Computed values

rock-salt PbS | rVV10 (remark: without LO-TO splitting) | maximum zone-center phonon frequency (no LO-TO splitting) 61 cm^-1 [measured: highest zone-centre phonon = 65 cm⁻¹ (at 300 K)]
ZrAuAl (P-6m2) | GGA-PBEsol (remark: without LO-TO splitting) | maximum zone-center phonon frequency (no LO-TO splitting) 334 cm^-1
beta-cristobalite SiO2 (I-42d) | r²SCAN (remark: without LO-TO splitting) | maximum zone-center phonon frequency (no LO-TO splitting) 1138 cm^-1 [measured: SiO2 (P42/mnm): highest zone-centre phonon = 966.2 cm⁻¹ (Raman)]
Cu2ZnSnS3Se (P1), +2% [010] uniaxial strain, lateral dimensions fixed | GGA-PBEsol (remark: without LO-TO splitting) | maximum zone-center phonon frequency (no LO-TO splitting) 318 cm^-1
Na2Sn2O5 (C2/m) | r²SCAN (remark: without LO-TO splitting) | maximum zone-center phonon frequency (no LO-TO splitting) 838 cm^-1
InAl2AsSb2 (P3m1) | DFT-LDA (remark: without LO-TO splitting) | maximum zone-center phonon frequency (no LO-TO splitting) 329 cm^-1
Ag2Cu3Zn (P4/mmm) | r²SCAN (remark: without LO-TO splitting) | maximum zone-center phonon frequency (no LO-TO splitting) 214 cm^-1
CaGa2B2O7 (R32) | GGA-PBEsol (remark: without LO-TO splitting) | maximum zone-center phonon frequency (no LO-TO splitting) 1255 cm^-1
Ag2Zn (Fmmm) | GGA-PBEsol (remark: without LO-TO splitting) | maximum zone-center phonon frequency (no LO-TO splitting) 176 cm^-1
LaRu2SiAs (I4mm), under biaxial strain of -0.5% in the (001) plane | HSE (remark: without LO-TO splitting) | maximum zone-center phonon frequency (no LO-TO splitting) 383 cm^-1
CsCl2 (I4/mmm), -1% uniaxial strain along [100] | GGA-PBEsol (remark: without LO-TO splitting) | maximum zone-center phonon frequency (no LO-TO splitting) 345 cm^-1
Hg4STe3 (P3m1) | GGA-PBEsol (remark: without LO-TO splitting) | maximum zone-center phonon frequency (no LO-TO splitting) 238 cm^-1
CuAu-I-type MnNi | DFT-LDA (remark: without LO-TO splitting) | maximum zone-center phonon frequency (no LO-TO splitting) 265 cm^-1
V6WO12 (R-3), at the lattice parameters of In6WO12 | GGA-PBEsol (remark: doubtful: this method may have relaxed the cell to another structure than the given one; without LO-TO splitting) | maximum zone-center phonon frequency (no LO-TO splitting) 616 cm^-1
Ti2CuPd5 (I4/mmm), under biaxial strain of -3.6% in the (001) plane | r²SCAN (remark: without LO-TO splitting) | maximum zone-center phonon frequency (no LO-TO splitting) 265 cm^-1
GaVO4 (I-4) | PET-OMat-S (machine-learned potential) (remark: without LO-TO splitting) | maximum zone-center phonon frequency (no LO-TO splitting) 938 cm^-1
LaPd2Si (R-3m) | GGA-PBEsol (remark: without LO-TO splitting) | maximum zone-center phonon frequency (no LO-TO splitting) 308 cm^-1
Ga3AlP2Sb2 (R3m) | GGA-PBEsol (remark: without LO-TO splitting) | maximum zone-center phonon frequency (no LO-TO splitting) 427 cm^-1
LiTaS3 (R3c) | GGA-PBEsol (remark: without LO-TO splitting) | maximum zone-center phonon frequency (no LO-TO splitting) 459 cm^-1
Li2LaInTe4 (P2/m) | PET-MAD-S 1.6 (machine-learned potential) (remark: without LO-TO splitting) | maximum zone-center phonon frequency (no LO-TO splitting) 237 cm^-1
Cr3Si-type Nb3Sb, at 8 GPa | GGA-PBEsol (remark: without LO-TO splitting) | maximum zone-center phonon frequency (no LO-TO splitting) 269 cm^-1 [measured: Nb3Sb (Pm-3n) at ambient pressure: highest zone-centre phonon = 257 cm⁻¹ (single crystal, 283 K, Raman scattering)]
Ca2BiSbO6 (C2/m), at the lattice parameters of Ca2InSbO6 | r²SCAN (remark: without LO-TO splitting) | maximum zone-center phonon frequency (no LO-TO splitting) 780 cm^-1
Cu2ZnSiSe2Te2 (Fmm2) | HSE (remark: without LO-TO splitting) | maximum zone-center phonon frequency (no LO-TO splitting) 390 cm^-1
Ga4C3 (R-3m), under biaxial strain of +1.6% in the (0001) plane | PET-OMat-S (machine-learned potential) (remark: without LO-TO splitting) | maximum zone-center phonon frequency (no LO-TO splitting) 630 cm^-1
VPt (P4/mmm) | PET-OMat-S (machine-learned potential) (remark: without LO-TO splitting) | maximum zone-center phonon frequency (no LO-TO splitting) 215 cm^-1
CaHgZn2Te4 (I-4) | PET-OMat-S (machine-learned potential) (remark: without LO-TO splitting) | maximum zone-center phonon frequency (no LO-TO splitting) 191 cm^-1
MgCd4Te5 (I-4m2), under biaxial strain of -2% in the (001) plane | GGA-PBEsol (remark: without LO-TO splitting) | maximum zone-center phonon frequency (no LO-TO splitting) 277 cm^-1
CdZn4S3Te2 (R3m), at 1 GPa | MACE-MPA-0 (machine-learned potential) (remark: without LO-TO splitting) | maximum zone-center phonon frequency (no LO-TO splitting) 296 cm^-1
Sc3InN4 (Cmmm) | GGA-PBEsol (remark: without LO-TO splitting) | maximum zone-center phonon frequency (no LO-TO splitting) 619 cm^-1
Cs2ZnSiTe4 (I-42m) | PET-OMat-S (machine-learned potential) (remark: without LO-TO splitting) | maximum zone-center phonon frequency (no LO-TO splitting) 346 cm^-1
Ga2S2Te (Cc), uniaxial [100] strain of -3% | PET-MAD-S 1.6 (machine-learned potential) (remark: without LO-TO splitting) | maximum zone-center phonon frequency (no LO-TO splitting) 387 cm^-1
ZnSm2Y (P4mm) | GGA-PBEsol (remark: without LO-TO splitting) | maximum zone-center phonon frequency (no LO-TO splitting) 145 cm^-1